Calculated properties

We ran SevenNet-l3i5 (machine-learned potential) on Co6PtNi (P-6m2, #187) (remark: without LO-TO splitting) and found that its top optical phonon is 277 cm⁻¹.
We ran PBE on Cu3Au-type Ni3Pt (remark: without LO-TO splitting) and found that its top optical phonon is 246 cm⁻¹.
We ran PBEsol on B2 RuAl (Pm-3m, #221) (at 6 GPa) (remark: without LO-TO splitting) and found that its top optical phonon is 339 cm⁻¹.
When YSc2Ga2N5 (R3m, #160) is calculated with PBE (remark: without LO-TO splitting), the top optical phonon is 623 cm⁻¹.
We ran PET-OMat-S (machine-learned potential) on alpha-LiAlO2 ((0001) plane strained biaxially by -1%) (remark: without LO-TO splitting) and found that its top optical phonon is 711 cm⁻¹.
We ran PBE on Cd2TiGeO6 (R3, #146) (remark: without LO-TO splitting) and found that its top optical phonon is 644 cm⁻¹.
When ordered W0.25Mo0.75 (Cmmm, #65) (-4.5% uniaxial deformation along [010]) is calculated with r2SCAN (remark: without LO-TO splitting), the top optical phonon is 267 cm⁻¹.
When Mg3S2Se (P3m1, #156) is calculated with PET-OMAD-S (machine-learned potential) (remark: without LO-TO splitting), the top optical phonon is 362 cm⁻¹.
We ran PBE on La2O3 (P6/mmm) (started as P-62m) (remark: without LO-TO splitting) and found that its top optical phonon is 554 cm⁻¹. In experiments on La2O3 (P-3m1), the highest zone-centre phonon is 408 cm⁻¹ (single crystal, Raman spectroscopy).
When AgIn (P-6m2, #187) (+1.5% uniaxial deformation along [11-20]) is calculated with PET-MAD-S 1.6 (machine-learned potential) (remark: without LO-TO splitting), the top optical phonon is 144 cm⁻¹.
We ran PET-OMat-S (machine-learned potential) on BaZrIr6Si4 (P6/mmm) (remark: without LO-TO splitting) and found that its top optical phonon is 490 cm⁻¹.
When Li2SnF6 (P-31m, #162) (under uniaxial strain of +1% in the [11-20] direction, other dimensions fixed) is calculated with PBE (remark: without LO-TO splitting), the top optical phonon is 528 cm⁻¹.
We ran PBE on tausonite (SrTiO3) (remark: without LO-TO splitting) and found that its top optical phonon is 511 cm⁻¹. Experiment gives it a highest zone-centre phonon of 546.1 cm⁻¹ (cubic perovskite, single crystal, 300 K, FTIR reflectivity).
We ran MACE-MPA-0+D3(BJ) (machine-learned potential) on hexagonal WSi2 (P6222) (-3% biaxial strain in the (0001) plane) (remark: without LO-TO splitting) and found that its top optical phonon is 453 cm⁻¹. Measurements on WSi2 (I4/mmm) find a highest zone-centre phonon of 450 cm⁻¹ (film, Raman scattering).
We ran PET-OMAD-S (machine-learned potential) on MgSnN2 (P3m1, #156) (remark: without LO-TO splitting) and found that its top optical phonon is 658 cm⁻¹.
When ordered Ge0.5Sn0.5O2 (P21/c, #14) ((001) plane strained biaxially by +1.6%) is calculated with PET-MAD-S 1.6 (machine-learned potential) (remark: without LO-TO splitting), the top optical phonon is 774 cm⁻¹.